formula; symmetry; method; remark; result; expt.
Na2Bi2O2SSe; P4mm, no. 99; SevenNet-l3i5+D3(BJ) (machine-learned potential); -; "elastic constant C44 21.03 GPa; Poisson's ratio (Voigt–Reuss–Hill average) 0.340; longitudinal sound speed in the polycrystalline material 4.047 km s⁻¹; transverse elastic wave velocity in the polycrystal 1.995 km s⁻¹; Debye temperature derived from elastic moduli 251.0 K"; -
VMnFeAl; F-43m, no. 216; r2SCAN meta-GGA; doubtful; total magnetic moment per atom 1.01 Bohr magnetons per atom; saturation moment per atom = 0.21 μB (quaternary Heusler with Fe/Mn disorder, 3 K, isothermal magnetization)